[DFT (r2SCAN)] Zn6STe5 in P3m1, +3% biaxial strain in the (10-10) plane: cell volume per atom = 28.1 Å³ per atom
[PET-OMat-S (machine-learned potential)] MgSnSe2 in C2/m: cell volume per atom = 24.6 Å³ per atom
[HSE06+D3(BJ)] C32H30O8S2 in P-1, at 0.5 GPa (remark: doubtful: the cell isn't fully relaxed): cell volume per atom = 9.3 Å³ per atom [measured: C32H30O8S2 (P-1) at ambient pressure: volume 9.78 Å³/atom (100 K, diffraction)]
[r2SCAN+D3(BJ)-ATM] Hf4N3 in C2/m: cell volume per atom = 13.1 Å³ per atom
[DFT (r2SCAN)] CsMg2Cd2As3 in P4mm: cell volume per atom = 27.5 Å³ per atom
[SevenNet-0+D3(BJ) (machine-learned potential)] Ga4Al4Te3SeS4 in P3m1, -3% uniaxial strain along [11-20]: cell volume per atom = 24.0 Å³ per atom
[SevenNet-l3i5 (machine-learned potential)] MgMnMo2O8 in P2: cell volume per atom = 11.7 Å³ per atom
[DFT (PBEsol)] LiNi3C in Pm-3m: cell volume per atom = 10.2 Å³ per atom
[DFT (r2SCAN)] Mn3Pd in P-4m2: cell volume per atom = 14.8 Å³ per atom
[PET-OMat-S (machine-learned potential)] Si6S5 in C2/m: cell volume per atom = 23.4 Å³ per atom
[PET-MAD-S 1.6+D3(BJ) (machine-learned potential)] YTaO4 in Cmc2_1, +3% uniaxial strain along [001]: cell volume per atom = 13.0 Å³ per atom [measured: unstrained YTaO4 (P2/c): volume 12.25 Å³/atom (diffraction)]
[PET-OMat-S (machine-learned potential)] anti-CdCl2-type Cs2O, +3% biaxial strain in the (0001) plane: cell volume per atom = 38.3 Å³ per atom [measured: unstrained Cs2O (R-3m): volume 33.10 Å³/atom (diffraction)]
[mBEEF] anti-K2NiF4-type Ca4Bi2O: cell volume per atom = 27.1 Å³ per atom
[HISS] Hf3Zr2TaN6 in P3m1: cell volume per atom = 11.4 Å³ per atom
[vdW-DF2] PdNiInSn in P4mm, -1.2% uniaxial strain along [001]: cell volume per atom = 21.1 Å³ per atom
[vdW-DF2] Ni2Se in Cmcm: cell volume per atom = 17.8 Å³ per atom
[rev-vdW-DF2] Pb5SnS5Te in P3m1: cell volume per atom = 28.2 Å³ per atom
[r2SCAN-L] Ti5Nb4Ir in P4/mmm: cell volume per atom = 16.9 Å³ per atom
[DFT (PBEsol)] AuIn2 in Pnma: cell volume per atom = 22.0 Å³ per atom [measured: AuIn2 (Fm-3m): volume 22.91 Å³/atom (diffraction)]
[DFT (PBEsol)] MgCdZn2O4 in Pm, +1% biaxial strain in the (010) plane: cell volume per atom = 13.0 Å³ per atom
[DFT (r2SCAN)] Co2Pt2CuRu2 in Pm: cell volume per atom = 13.3 Å³ per atom
[PET-MAD-S 1.6 (machine-learned potential)] CaAgTeF in P4/nmm, +1% uniaxial strain along [001]: cell volume per atom = 21.0 Å³ per atom
[DFT (PBEsol)] Au2CuAlTe4 in Aem2: cell volume per atom = 28.0 Å³ per atom
[PET-OMat-S (machine-learned potential)] CrRh2Pb in I4/mmm, -1% biaxial strain in the (001) plane: cell volume per atom = 16.0 Å³ per atom
[DFT (PBEsol)] TiPdNiAl in P-6m2: cell volume per atom = 14.3 Å³ per atom
[DFT (r2SCAN)] Zr2PdSi2 in Immm: cell volume per atom = 17.0 Å³ per atom
[PET-OMat-S+D3(BJ) (machine-learned potential)] C2F6Se in P2_1/m, at 3 GPa: cell volume per atom = 12.8 Å³ per atom
[vdW-DF] BaCa2Al2Ga2 in R-3m: cell volume per atom = 28.9 Å³ per atom
[DFT (LDA)] inverse perovskite Sc3InN, at 3 GPa: cell volume per atom = 16.4 Å³ per atom [measured: Sc3InN (Pm-3m) at ambient pressure: volume 17.60 Å³/atom (diffraction)]
[DFT (r2SCAN)] Na2GaI3 in C2/c: cell volume per atom = 34.5 Å³ per atom
[PET-OMat-S (machine-learned potential)] Sr2Pt3LiSn4 in P-4m2: cell volume per atom = 23.9 Å³ per atom
[DFT (PBEsol)] Rb2K2AuBr2Cl in P2/m, +1.2% biaxial strain in the (001) plane: cell volume per atom = 36.9 Å³ per atom